Simulation summary

[DFT (PBE)] NbSSe, P replacing Se (PSe) in a sheet, substituted fraction x = 1/12 (remark: doubtful): work function = 5.72 eV
[DFT (PBE)] CaBe2Ge2-type LaNi2As2, (100) facet, slab thickness = 6.3 Å: work function = 3.76 eV
[r²SCAN+rVV10] PdSbSe (space group P213), (001) surface, 9.5 Å film (remark: doubtful): work function = 4.86 eV
[rev-vdW-DF2] CoWP (space group No. 62), (010) facet, slab thickness = 5.6 Å: work function = 5.12 eV
[DFT-LDA] GaNb4Se8 (space group No. 216), (001) facet, slab thickness = 10.4 Å: work function = 4.90 eV
[DFT (PBE)] YCo2B2 (space group No. 139), (101) facet, slab thickness = 10.0 Å: work function = 4.81 eV
[DFT (PBE)] MoIr3 (space group Pm-3m), (111) surface, 6.7 Å film: work function = 5.44 eV
[revPBE] silicon carbide (space group No. 194), (11-20) facet, slab thickness = 4.3 Å: work function = 5.36 eV [expt.: SiC (hexagonal, P63mc): work function 4.4 eV (300 K)]
[revPBE] lithium iron arsenide (space group No. 129), (100) facet, slab thickness = 3.8 Å: work function = 3.92 eV
[PBE+D3] KSb (space group No. 14), (010) facet, slab thickness = 17.7 Å: work function = 3.17 eV
[r2SCAN meta-GGA] CoCuGaAs (space group No. 31), (010) facet, slab thickness = 11.5 Å: work function = 4.58 eV
[DFT (PBE)] Ti2AuCu (space group No. 99), (110) facet, slab thickness = 9.0 Å: work function = 4.42 eV
[DFT (PBE)] tetrataenite (FeNi), (110) facet, slab thickness = 8.7 Å: work function = 4.57 eV
[DFT (PBEsol)] TiVO4 (space group I-4m2), (100) surface, 7.5 Å film: work function = 4.67 eV
[DFT (PBE)] HfTiGeSi3 (space group No. 5), (100) facet, slab thickness = 6.4 Å: work function = 4.18 eV
[DFT (PBE)] moncheite (platinum ditelluride), (11-20) facet, slab thickness = 4.1 Å: work function = 3.78 eV [expt.: PtTe2 (1T, P-3m1): work function 4.65 eV (single crystal, (001) face, ultraviolet photoelectron spectroscopy)]
[vdW-DF] VPt2, (001) slab, ~13 Å thick: work function = 5.07 eV
[DFT (PBEsol)] HfZrSi2 (space group No. 26), (010) facet, slab thickness = 5.3 Å: work function = 4.04 eV
[DFT (PBEsol)] cubic tantalum monocarbide, (110) facet, slab thickness = 6.3 Å: work function = 4.27 eV [expt.: TaC (Fm-3m): work function 3.7 eV (approximate, in vacuum)]
[r²SCAN+rVV10] TaWMoS6 (space group Cm), sheet, 2 layers: work function = 5.96 eV
[PBEsol+D3] InAlSe2Te (space group No. 8), atomically thin sheet, 2-layer slab (remark: doubtful): work function = 5.18 eV
[BLYP] L11 NiCu, (11-20) facet, slab thickness = 4.9 Å: work function = 4.00 eV
[r2SCAN meta-GGA] WMo2 (space group No. 164), (10-10) facet, slab thickness = 3.8 Å: work function = 4.04 eV
[DFT-LDA] PtSeTe (space group No. 156), (11-20) facet, slab thickness = 11.8 Å: work function = 5.22 eV
[DFT (PBEsol)] NaMo3Se3 (space group No. 176), (0001) facet, slab thickness = 4.5 Å (remark: doubtful): work function = 4.30 eV
[r2SCAN meta-GGA] germanium monosulfide, Sb replacing S (SbS) in a sheet, with 6.25% antimony: work function = 4.88 eV
[DFT-LDA] Mn3Ir (space group No. 194), (0001) facet, slab thickness = 7.9 Å (remark: doubtful): work function = 5.33 eV
[DFT (PBEsol)] pyrite-type nickel disulfide (space group No. 205), (001) facet, slab thickness = 8.3 Å: work function = 4.88 eV
[RPBE] Hf3TiNb2N6 (space group C2/m), (100) surface, 13.4 Å film: work function = 2.10 eV
[DFT (PBE)] CdCuS2 (space group No. 156), (11-20) facet, slab thickness = 5.7 Å: work function = 5.59 eV
[revPBE] tetragonal tungsten disilicide (space group No. 139), (001) facet, slab thickness = 11.7 Å: work function = 4.37 eV [expt.: WSi2 (I4/mmm): work function 4.62 eV]
[DFT-LDA] WMoO6 (space group No. 38), atomically thin sheet, 1L nanosheet (remark: doubtful): work function = 8.33 eV